{"formula": "NaBH₄ (sodium tetrahydridoborate)", "sg": "P4₂/nmc", "xc": "r²SCAN", "calculated minimum direct band gap [eV]": 6.794}
{"formula": "CuPt-ordered GaP₀.₅As₀.₅ (11-20)", "sg": "R3m", "case": "8.0 Å slab", "xc": "PBE0@PBE", "calculated minimum direct band gap [eV]": 2.869, "measured": "GaP0.5As0.5 (alloy, F-43m): smallest direct gap = 2.04 eV (polycrystal, 1e+17 carriers per cm³, 300 K, electroreflectance)"}
{"formula": "GeS₂ (germanium disulphide)", "sg": "P3₂21", "case": "(0001) face, 9.2 Å slab", "xc": "PBE", "calculated minimum direct band gap [eV]": 1.674}
{"formula": "Al2GaP2As", "sg": "P3m1", "case": "(11-20) surface, 3.9 Å film", "xc": "PBE0@PBE", "calculated minimum direct band gap [eV]": 3.562}
{"formula": "perovskite lanthanum lutetium oxide", "xc": "PBE", "calculated minimum direct band gap [eV]": 4.772, "measured": "optical gap = 5.6 eV (at an unstated temperature, on a single crystal)"}
{"formula": "HfO₂ (hafnium(IV) oxide)", "sg": "P4₂/nmc", "case": "(100) face, 7.2 Å slab", "xc": "WC", "calculated minimum direct band gap [eV]": 3.729, "measured": "bulk HfO2 (phase not stated): smallest direct gap = 5.9 eV"}
{"formula": "HfSnO4", "sg": "Cmmm", "case": "(010) surface, 6.8 Å film", "xc": "LDA", "calculated minimum direct band gap [eV]": 2.630}
{"formula": "Ga₂Al₂SiO₈ (001)", "sg": "C2/m", "case": "22.4 Å slab", "xc": "PBE0", "calculated minimum direct band gap [eV]": 4.220}
{"formula": "YScN₂ (110)", "sg": "P4/mmm", "case": "11.8 Å slab", "xc": "HSE03", "calculated minimum direct band gap [eV]": 0.863}
{"formula": "rutile titanium(IV) oxide (100)", "case": "11.6 Å slab", "xc": "HSE06", "calculated minimum direct band gap [eV]": 3.534, "measured": "bulk TiO2 (rutile, P42/mnm): smallest direct gap = 3.2 eV"}
{"formula": "ordered InTe₀.₂₅Se₀.₂₅S₀.₅", "sg": "Pm", "case": "2D sheet, layer number N = 1", "xc": "r²SCAN+D3(BJ)", "calculated minimum direct band gap [eV]": 1.791}
{"formula": "ordered InBr₀.₅I₀.₅", "sg": "Amm2", "case": "2D sheet, layer number N = 1", "xc": "LDA", "calculated minimum direct band gap [eV]": 1.894}
{"formula": "RbBH4", "case": "(001) film, about 10 Å thick (on the ordered crystal's own axes)", "xc": "PBE", "calculated minimum direct band gap [eV]": 5.596}
{"formula": "zinc-blende GaP", "sg": "F-43m", "case": "(110) surface, 3.8 Å film", "xc": "revPBE", "calculated minimum direct band gap [eV]": 2.188, "measured": "bulk GaP (F-43m): smallest direct gap = 2.77 eV (298 K, spectroscopic ellipsometry)"}
{"formula": "PtAsBr", "sg": "P3m1", "case": "2D sheet, 4-layer stack", "xc": "PBEsol", "remark": "doubtful: the gap is so narrow that the bands may be crossed or inverted", "calculated minimum direct band gap [eV]": 0.936}
{"formula": "chalcopyrite CuGaSe2", "sg": "I-42d", "case": "(110) surface, 9.9 Å film", "xc": "WC", "calculated minimum direct band gap [eV]": 1.143, "measured": "bulk CuGaSe2 (chalcopyrite, I-42d): band gap = 1.68 eV"}